Simulation summary

| crystal | space group | system | theory | remark | ω_max(Γ) [cm^-1] | experiment |
|---|---|---|---|---|---|---|
| cubic sodium hexafluoroarsenate | Fm-3m | in the unit cell of NaPF₆ | PBEsol | without LO-TO splitting | 715 | - |
| 2H-silver | - | +1.5% biaxial (0001) strain at constant perpendicular cell length | EAM (force field) | without LO-TO splitting | 162 | - |
| silver telluride (AgTe) | F-43m | - | PET-OMat-S (machine-learned potential) | without LO-TO splitting | 139 | - |
| BeZnSeTe | Pmm2 | (100) in-plane biaxial strain of +2.4% | PBE+D3(BJ) | without LO-TO splitting | 412 | - |
| molybdenum telluride (Mo₃Te) | Fm-3m | - | PET-OMat-S (machine-learned potential) | without LO-TO splitting | 182 | - |
| Ba2YNbO6 | Fm-3m | +1.5% biaxial strain in the (110) plane | PBE | without LO-TO splitting | 758 | unstrained Ba2YNbO6 (Fm-3m): highest zone-centre phonon 806 cm⁻¹ (powder, Raman) |
| ordered Hf₀.₅Zr₀.₅S₀.₅Se₁.₅ | P3m1 | (0001) in-plane biaxial strain of +0.75% | PBE+D3(BJ) | without LO-TO splitting | 308 | - |
| Au₂AlSn intermetallic | P-6m2 | -1.5% strain applied along the [0001] axis | PBEsol | without LO-TO splitting | 203 | - |
| sudburyite (palladium antimonide) | - | - | MACE-MPA-0 (machine-learned potential) | without LO-TO splitting | 187 | - |
| 2H-silicon carbide | P6₃mc | at a pressure of 5 GPa | PBE | without LO-TO splitting | 837 | SiC (3C (zinc blende), F-43m) at ambient pressure: highest zone-centre phonon 797.5 cm⁻¹ (292 K, FTIR reflectance) |
| sulfur | P3₂21 | (0001) in-plane biaxial strain of -0.75% | r2SCAN+D3(BJ) | without LO-TO splitting | 509 | unstrained S (orthorhombic (rhombic), Fddd): highest zone-centre phonon 477 cm⁻¹ (100 K, Raman-active Ag internal mode, Raman scattering) |
| YLaTaNbO₈ | P2 | - | MACE-MPA-0 (machine-learned potential) | without LO-TO splitting | 756 | - |
| HfTi₂SiO₈ | C2/m | - | SevenNet-0+D3(BJ) (machine-learned potential) | without LO-TO splitting | 808 | - |
| graphane (CH) | P-3m1 | - | PBE+D3(BJ) | without LO-TO splitting | 2913 | - |
| rock-salt ZrN | Fm-3m | -0.8% uniaxial strain along [110] | SevenNet-l3i5 (machine-learned potential) | without LO-TO splitting | 460 | - |
| GaAl2As3 | P3m1 | +1.6% uniaxial strain along [1-100], other dimensions held | PBEsol | without LO-TO splitting | 364 | - |
| zinc-blende iron mononitride | - | - | PET-OMat-S (machine-learned potential) | without LO-TO splitting | 607 | - |
| Zr₃Te₂S | R32 | (0001) in-plane biaxial strain of -0.8% | BLYP | without LO-TO splitting | 231 | - |
| ZrSiO4 | Cmmm | on the lattice of TiSiO4 | rigid-ion Morse (force field) | without LO-TO splitting | 1174 | unstrained ZrSiO4 (zircon, tetragonal, I41/amd): highest zone-centre phonon 1008 cm⁻¹ (Raman spectroscopy) |
| NbNi₂In intermetallic | P4/mmm | - | PET-OMat-S (machine-learned potential) | without LO-TO splitting | 230 | - |
| YScInN3 | P3m1 | - | PBE | without LO-TO splitting | 573 | - |
| B2 RuTa | Pm-3m | - | PBEsol | without LO-TO splitting | 143 | - |
| Mg₃Cd₃S₅Se | P3m1 | - | PET-OMat-S (machine-learned potential) | without LO-TO splitting | 365 | - |
| cubic calcium titanate | - | at a pressure of 6 GPa | PET-OMAD-S (machine-learned potential) | without LO-TO splitting | 617 | - |
| ordered Ba₀.₅Sr₀.₅TiO₃ | P4mm | - | PBEsol | without LO-TO splitting | 753 | - |
| Pb2SeTe | R-3m | at 2 GPa | PET-MAD-S 1.6 (machine-learned potential) | without LO-TO splitting | 127 | - |
| potassium yttrium oxide (KYO₂) | R-3m | - | PBE | without LO-TO splitting | 459 | - |
| GeHfO₄ | Cmmm | - | MACE-MPA-0+D3(BJ) (machine-learned potential) | without LO-TO splitting | 781 | - |
| CoPtPdNi intermetallic | Pmmm | - | EAM (force field) | without LO-TO splitting | 258 | - |
| Pb₃S₂Se | Immm | - | PET-MAD-S 1.6 (machine-learned potential) | without LO-TO splitting | 200 | - |
| triiron aluminide | Fm-3m | - | MEAM (force field) | without LO-TO splitting | 339 | - |
| GeSi2 | I-4m2 | +2% uniaxial strain along [001] | PET-OMAD-S (machine-learned potential) | without LO-TO splitting | 470 | - |